DFT results

crystal	symmetry	system	functional	mean atomic volume [Å³ per atom]	experimental value
fcc Ir	Fm-3m	+1.5% biaxial strain in the (001) plane	r2SCAN	14.5	unstrained Ir (Fm-3m): volume = 14.15 Å³/atom (diffraction)
rutile MgF2	No. 136	-	PBE	11.4	volume = 10.87 Å³/atom (diffraction)
ordered Si0.5Ge0.5	No. 187	biaxially strained by +2.4% in the (0001) plane	GFN1-xTB (tight binding)	24.0	-
ZB InP	-	-2.25% uniaxial strain parallel to [001]	revPBE	26.9	unstrained InP (F-43m): volume = 25.41 Å³/atom (diffraction)
cubic Li3Sb	-	-	PBEsol	17.0	volume = 17.64 Å³/atom (diffraction)
NiCu2Ag	No. 123	-	PBEsol	12.4	-
KICl2	No. 166	-	PET-OMat-S (machine-learned potential)	35.0	KICl2 (P21/c): volume = 33.47 Å³/atom (diffraction)
body-centered cubic V	-	-	r2SCAN	13.3	volume = 13.78 Å³/atom (diffraction)
SrAg5	No. 191	-	PET-OMAD-S (machine-learned potential)	20.8	volume = 21.29 Å³/atom (diffraction)
GeSi3	P3m1	-1.5% uniaxial strain along [0001]	PET-OMAD-S (machine-learned potential)	20.4	-
rutile RuO2	-	+2.25% uniaxial strain parallel to [110]	SevenNet-0 (machine-learned potential)	10.9	unstrained RuO2 (P42/mnm): volume = 10.46 Å³/atom (diffraction)
otavite (CdCO3)	No. 167	under 12 GPa pressure	PET-OMAD-S (machine-learned potential)	10.3	CdCO3 (R-3c) at ambient pressure: volume = 11.39 Å³/atom (diffraction)